Calculated properties

* HfRuRhIn [F-43m]: r²SCAN (remark: metallic, and in good metals electrons carry most of the heat) electronic thermal conductivity by Wiedemann Franz at 300 K (PBEsol) 75 W/(m K), bulk over shear modulus 1.93, longitudinal sound speed 5.19 km/s, transverse sound speed 2.88 km/s, mean sound speed 3.20 km/s, Debye temperature 375 K, minimum lattice thermal conductivity 0.94 W/(m K)
* Li3TaO4 [I4/mmm]: r²SCAN r2SCAN gap without the coupling 2.09 eV; vs experiment: Li3TaO4 (alloy, Fm-3m): band gap 4.65 eV